When the indium gallium aluminum phosphide InGaAlP3 in No. 44 is calculated with DFT (PBEsol), the lowest zone-centre optic mode frequency (negative when imaginary) is 72.48 cm-1. We ran rigid-ion Morse (force field) on the barium titanium tin oxide Ba2TiSnO6 in No. 25 (+2% (001) biaxial strain, out-of-plane dimension fixed) (remark: doubtful) and found that its E_strained − E_unstrained is 11.37 meV per atom and its half-trace of the in-plane stress tensor (compression negative) is 6.406 GPa. When TiTaNi4 intermetallic in No. 216 is calculated with EAM (force field) (remark: without LO-TO splitting), the highest Γ-point phonon frequency is 415 cm-1. We ran rSCAN on ordered Na0.5Li0.5TaO3 in No. 146 and found that its calculated direct band gap is 5.101 eV. We ran DFT (PBEsol) on ZnC2Se2 in No. 7 (under 4 GPa) and found that its distance from selenium to the furthest atom in its first coordination sphere is 2.056 Å and its volume strain εV is -5.554 %. Experimentally, InGaO3 (β-Ga2O3 type, C2/m) has a band gap of 3.3 eV (approximate). When the indium gallium oxide InGaO3 in No. 148 is calculated with DFT (PBEsol), the calculated band gap is 1.7 eV. When the hafnium tungsten titanium oxide HfWTi2O8 in No. 115 is calculated with DFT (PBE), the a is 3.922 Å, the lattice parameter c is 9.832 Å, the crystallographic density Dx is 6.434 g/cm^3, the average nearest-neighbor distance is 1.984 Å, the shortest Hf–neighbor distance in the first coordination shell is 2.032 Å and the distance from hafnium to the furthest atom in its first coordination sphere is 2.144 Å. We ran MACE-MPA-0 (machine-learned potential) on the iridium platinum silicide IrPt7Si8 in No. 6 and found that its Voigt–Reuss–Hill shear modulus is 71.95 GPa, its polycrystalline Young's modulus (Hill) is 192.7 GPa, its Hill-averaged Poisson ratio is 0.339, its polycrystalline longitudinal sound velocity is 4.908 km s⁻¹, its speed of sound (shear waves, polycrystal) is 2.424 km s⁻¹ and its θD from elastic constants is 327.7 K. We ran DFT (r2SCAN) on VPt2Si3 in Pmc21 (+2.4% biaxial strain in the (001) plane) and found that its a is 3.558 Å, its b is 9.312 Å, its lattice parameter c is 5.350 Å, its crystallographic density Dx is 9.844 g/cm^3, its average nearest-neighbor distance is 2.447 Å and its shortest Si–neighbor distance in the first coordination shell is 2.388 Å. Experiment gives unstrained HfO2 (P21/c) a volume of 11.53 Å³/atom (diffraction). When rutile HfO2 in P42/mnm (+3.6% uniaxial strain along [100]) is calculated with DFT (PBE), the volume per atom is 13 Å^3/atom. When ordered MoS1.5Se0.25Te0.25 in No. 156 is calculated with GFN1-xTB (tight binding) (remark: doubtful: it relaxed to a cell whose proportions differ from the given one's by over 8%; without LO-TO splitting), the highest Γ-point phonon frequency is 402 cm-1. In the lab, SnO2 (P42/mnm) shows a band gap of 3.7 eV (n-type). When SnO2 in P42/nmc is calculated with revPBE, the calculated direct band gap is 0.835 eV. We ran DFT (PBE) on a sheet of BeSiCS and found that its E_f is 0.1 eV per atom. When Co3Cu4Ti intermetallic in No. 156 is calculated with DFT (PBEsol), the volume per atom is 11 Å^3/atom. We ran DFT (LDA) on Cs3ClBr2 in No. 187 and found that its lowest zone-centre optic mode frequency (negative when imaginary) is 38.77 cm-1. When the cadmium mercury zinc sulfide CdHgZnS3 in No. 156 (under biaxial strain of +1% in the (0001) plane) is calculated with Stillinger-Weber (force field), the E_strained − E_unstrained is 1.995 meV per atom and the half-trace of the in-plane stress tensor (compression negative) is 1.357 GPa. When Pt (Fm-3m) is measured, the volume is 15.09 Å³/atom (diffraction). When Pt (platinum) is calculated with MS2, the volume per atom is 15 Å^3/atom. When FePt3Ni2 intermetallic in No. 10 (under biaxial strain of +1.6% in the (001) plane) is calculated with DFT (PBEsol), the net magnetic moment μ is 0.9 μB per atom. When LuNbO4 in Cmmm is calculated with DFT (PBE), the volume per atom is 13 Å^3/atom. When ZnSnAsSb in R3m (+2% uniaxial strain along [1-100]) is calculated with r2SCAN+SOC (remark: doubtful), the near-Fermi-level density of states (DOS, window half-width ≈ 0.2 eV) is 0.025 states/eV per atom. We ran DFT (PBE) on Cd4Sn2S4TeSe in Amm2 and found that its crystallographic density Dx is 5.763 g/cm^3, its average nearest-neighbor distance is 2.700 Å, its a is 5.699 Å, its b is 5.706 Å, its lattice parameter c is 18.11 Å and its average distance from the Cd site to its first coordination shell is 2.870 Å. When Zn2AsBr in No. 166 is calculated with DFT (r2SCAN), the near-Fermi-level density of states (DOS, window half-width ≈ 0.2 eV) is 0.165 states/eV per atom and the average Fermi velocity is 7.002 10⁵ m/s. When TiTa in Pm-3m is calculated with DFT (PBEsol), the DOS at the Fermi level is 2.092 states/eV per atom, the average Fermi velocity is 3.670 10⁵ m/s and the total energy with respect to the P3m1 structure is -50.70 meV per atom. We ran PET-MAD-S 1.6 (machine-learned potential) on AuScPb2 intermetallic in No. 225 (remark: without LO-TO splitting) and found that its highest Γ-point phonon frequency is 105 cm-1.